Computed values

## alpha-Li<sub>2</sub>O
PBEsol, at 300 K with vibrations, on the crystal relaxed again in that results
volume: 8.3 Å³ per atom
observed: volume = 8.22 Å³/atom (diffraction)

## A15 Nb<sub>3</sub>Al in Pm-3n, cubic
r²SCAN+rVV10 results
spin moment of Nb: 0.00 μB

## SnF<sub>4</sub> in I4/mmm, tetragonal
optB88-vdW results
formation energy: -2.50 eV per atom
observed: formation enthalpy = -1188 kJ/mol (298.15 K)

## LuCd<sub>4</sub>O(BO<sub>3</sub>)<sub>3</sub> in Cm, monoclinic
B3LYP results
formation energy: -2.22 eV per atom

## Heusler Ru<sub>2</sub>MnGa in Fm-3m, cubic
rev-vdW-DF2 results
volume: 13.2 Å³ per atom

## rock-salt BaSe in Fm-3m
rVV10 results
remark: without LO-TO splitting
highest zone-center phonon frequency: 108 cm⁻¹
observed: highest zone-centre phonon = 100 cm⁻¹ (infrared reflection TO mode)

## HoIr in Pm-3m, cubic
revPBE+D3 results
lattice constant a: 3.360 Å
observed: a = 3.383 Å (CsCl type)

## rhombohedral Sb in R-3m, rhombohedral
SCAN results
isotropic shear modulus: 31.4 GPa
isotropic Young's modulus: 78.2 GPa
isotropic Poisson's ratio: 0.246
elastic constant C11: 114 GPa
elastic constant C12: 25.4 GPa
elastic constant C13: 36.3 GPa
observed: shear modulus = 20.7 GPa (A7), Young's modulus = 77.9 GPa (298 K), Poisson's ratio = 0.33 (293 K), C11 = 101.3 GPa (single crystal, 295 K), C12 = 34.5 GPa (single crystal, 295 K), C13 = 26.4 GPa (single crystal, ultrasonic pulse echo)

## KAg<sub>2</sub>PS<sub>4</sub> in I-42m, tetragonal, on the r2SCAN structure
LC-ωPBE results
theoretical least direct gap: 7.70 eV

## β-CdTeO<sub>3</sub>
vdW-DF3-opt2 results
formation energy: -1.24 eV per atom
observed: CdTeO3 (phase not stated): formation enthalpy = -645.6 kJ/mol (crystalline)

## wolframite-type MgWO<sub>4</sub>
HSE06, corrected for spin-orbit coupling results
theoretical band gap: 4.94 eV
observed: band gap = 4.06 eV (wolframite, direct, optical absorption)

## GaP
revPBE+D3 results
longitudinal speed of sound: 6.13 km/s
transverse speed of sound: 3.56 km/s
Debye temperature: 431 K
observed: longitudinal speed of sound = 6.3 km/s, transverse speed of sound = 3.75 km/s, Debye temperature = 468 K (zincblende)